We ran r2SCAN+U on AlV(BO3)2 (space group R-3, rhombohedral) and found that its density ρ is 3.84 g cm⁻³ and its E_hull (compound itself excluded from the hull) is 0 meV/atom.
We ran r2SCAN+U+rVV10 on Cu(BF4)F (space group P-1) and found that its magnetic moment per atom is 0.00 μ_B/atom.
We ran r2SCAN+rVV10 on InAsSe3 (space group Cm, monoclinic) and found that its atomic volume is 25.0 A^3/atom.
When perovskite calcium manganate (space group Pnma, orthorhombic) is calculated with r2SCANh, the theoretical electronic band gap is 2.40 eV. When it is measured, the optical gap is 1.55 eV (at room temperature, from the onset of optical conductivity).
When Hf2Mo2C3 (space group C2/m, monoclinic) is calculated with r²SCAN, the ΔHf is -0.63 eV per atom.
We ran r²SCAN on the (10-12) surface of Sc2ZrN3 (space group P-3m1, trigonal) and found that its surface energy per unit area is 1.47 J m-2.
When Li3Nb3MoRu4Ge4 (space group R3m, rhombohedral) is calculated with HSE06, the ΔHf is -0.51 eV per atom.
When NaAgCu2O4 (space group P-1) is calculated with r2SCAN+U, the ΔHf is -0.80 eV per atom.